Compound & Space group & Case & Functional & Remark & Result & observed \\
\hline
Ba2CuO2F & #166 & - & SevenNet-l3i5 (machine-learned potential) & - & shear modulus (Hill average) 11.36 GPa; Young's modulus (Hill average) 31.19 GPa; elastic constant C11 63.81 GPa; elastic constant C12 41.47 GPa; elastic constant C13 31.53 GPa; elastic constant C33 44.11 GPa & - \\
SrCO3 & #12 & - & PBEsol & - & energy relative to the R3m structure 6.01 meV/atom & - \\
BaAs & #187 & using the BaSb cell parameters & PET-OMAD-S (machine-learned potential) & - & lowest optical phonon at the zone centre (negative if imaginary) 47.78 cm⁻¹ & - \\
NbO & #221 & pressure: 7.5 GPa & BEEF-vdW & - & calculated band gap 0.00 eV & NbO (Pm-3m) at ambient pressure: band gap = 0 eV (a metal, no gap) \\
LaNi2B2C & #139 & - & PBEsol & without LO-TO splitting & highest zone-center phonon 1270 cm-1 & - \\
GeBi4Te7 & #164 & -0.8% [11-20] uniaxial strain & GFN1-xTB (tight binding) & - & volume 28.8 Å³/atom & - \\
Co4Ni2AlIn5 & #139 & - & r2SCAN-L & - & density of states within about 0.4 eV of the Fermi level 0.656 states/eV per atom & - \\
SnGeO4 & #31 & - & PBEsol & without LO-TO splitting & highest zone-center phonon 775 cm-1 & - \\
SnGeSi6 & Pmm2 & - & HSE06 & - & calculated band gap 0.77 eV & - \\
ScGaZnO4 & #160 & +1.5% (0001) biaxial strain, out-of-plane dimension fixed & PBEsol & without LO-TO splitting & highest zone-center phonon 627 cm-1 & - \\
Zn2GeSiAs4 & #82 & - & r²SCAN & - & volume 22.0 Å³/atom & - \\
TiNb2B6 & #166 & - & r²SCAN & - & volume 9.0 Å³/atom & - \\
ZrAl2Si & #63 & - & PET-MAD-S 1.6 (machine-learned potential) & - & formation energy -0.41 eV/atom & - \\
MnHfO3 & R-3 & - & PBEsol+DMFT & - & largest lasting moment of a d shell in the paramagnet 4.846 μB; largest instantaneous moment of a d shell 4.862 μB & - \\
LiZnBiF6 & P3 & - & HSE06 & - & calculated smallest direct gap 6.731 eV; hole mass (harmonic mean over directions) 2.288 m_e & - \\
Al4BSb5 & R3m & - & r²SCAN & - & formation energy -0.03 eV/atom & - \\